With rigid-ion Morse (force field), we obtain for Sr5CaO6 (space group C2/m) (-3% biaxial strain in the (010) plane, other dimensions held) an energy relative to the unstrained cell of 19.32 meV/atom and a mean in-plane stress, positive in tension of -6.796 GPa. Calculations on rhombohedral LuClAt2 (space group No. 160) with PET-MAD-S 1.6+D3(BJ) (machine-learned potential) yield a formation energy of -1.57 eV/atom. Calculations on orthorhombic ordered Hf0.5Zr0.5O2 (space group No. 59) with r2SCAN yield a density of 8.307 g/cm³, a mean distance to the nearest neighbour of 2.064 Å, a lattice constant a of 3.581 Å, a lattice constant b of 3.582 Å, a lattice constant c of 10.40 Å and a mean distance from the Zr site to its 4 nearest neighbours of 2.070 Å. Calculations on tetragonal Ag2CuNTe4 (space group No. 82) with MACE-MPA-0 (machine-learned potential) yield a volume of 26.4 Å³/atom. Calculations on rhombohedral WSSe (space group No. 160) with HSE06+D3(BJ) yield a calculated band gap of 1.13 eV. As measured, WSSe (P3m1) has an optical gap of 1.89 eV (film, 1 layer, 4 K, reflectance contrast and photoluminescence). Calculations on triclinic ordered CoPTe0.625Se0.375 (space group No. 1) (-2% biaxial strain in the (001) plane) with TPSSh yield a calculated band gap of 1.02 eV. Calculations on In5AsSb4 (space group R-3m) (at 4 GPa) with r2SCAN yield a change in volume of -5.796 %. With r2SCAN, we obtain for rock-salt SnTe (space group Fm-3m) (+0.5% uniaxial strain along [111]) (remark: doubtful: the gap is so narrow that the bands may be crossed or inverted) a calculated band gap of 0.09 eV. In the lab, unstrained SnTe (Fm-3m) shows a band gap of 0.2 eV. Calculations on rhombohedral CsAuF6 (space group No. 148) with PET-MAD-S 1.6 (machine-learned potential) yield a volume of 17.8 Å³/atom. With PET-MAD-S 1.6 (machine-learned potential), we obtain for tetragonal CaAgSn2 (space group No. 129) a lowest optical phonon at the zone centre (negative if imaginary) of 29.82 cm⁻¹. Calculations on cubic ZnTiF6 (space group No. 225) (at 12 GPa) with GW (G₀W₀@r2SCAN) yield a calculated smallest direct gap of 8.523 eV. With PBEsol, we obtain for tetragonal Nb5Ir4Pd (space group No. 123) a formation energy of -0.51 eV/atom. With LDA, we obtain for trigonal Ti2VSSe5 (space group No. 156) (+4.5% shear strain between [11-20] and [1-100]) a density of states within about 0.2 eV of the Fermi level of 0.411 states/eV per atom, a spin polarisation near the Fermi level of 26.74 % and a largest spin moment on one atom of 1.056 μB. With rev-vdW-DF2, we obtain for orthorhombic SiTe (space group No. 36) (started as Cmc21) a calculated band gap of 0.33 eV. In experiments on SiTe (amorphous), the optical gap is 1.24 eV (mobility edge to mobility edge transition, pump-probe reflectivity). With HSE06+D3(BJ), we obtain for monoclinic C4H4N8O2 (space group No. 14) (at 6 GPa) (remark: without LO-TO splitting) a highest zone-center phonon of 3394 cm-1. Calculations on AgCO3 (space group R-3c) with r2SCAN+rVV10 yield a density of states within about 0.2 eV of the Fermi level of 0.499 states/eV per atom. Calculations on monoclinic HfZr2S2Te4 (space group No. 8) with r2SCAN+D3(BJ) yield a volume of 28.5 Å³/atom. With HSE06, we obtain for orthorhombic ordered CdSnSe1.5Te0.5 (space group No. 38) (on the lattice of Pb2Sn2Se3Te) a calculated band gap of 0.00 eV. With r2SCAN, we obtain for tetragonal V4Co4Zn3Cu (space group No. 107) (on the lattice of V4Ru4Zn3Cu) (remark: doubtful) a magnetic moment of 0.24 μB/atom. Calculations on LiLuH4 (space group I41/a) with PET-MAD-S 1.6 (machine-learned potential) yield a lowest optical phonon at the zone centre (negative if imaginary) of 117.9 cm⁻¹. Calculations on hexagonal Hf4C2GeZn (space group No. 187) with mBEEF yield a calculated band gap of 0.00 eV. Calculations on tetragonal Y2Mn3NiSi4 (space group No. 115) with PBEsol yield a formation energy of -0.73 eV/atom. Calculations on Ag2In2GaSn3 (space group C222) (+2% biaxial strain in the (100) plane) with r2SCAN yield a density of 7.613 g/cm³. Calculations on rhombohedral ordered W0.5Mo0.5STe (space group No. 160) with r2SCAN+D3(BJ) yield a volume of 21.5 Å³/atom.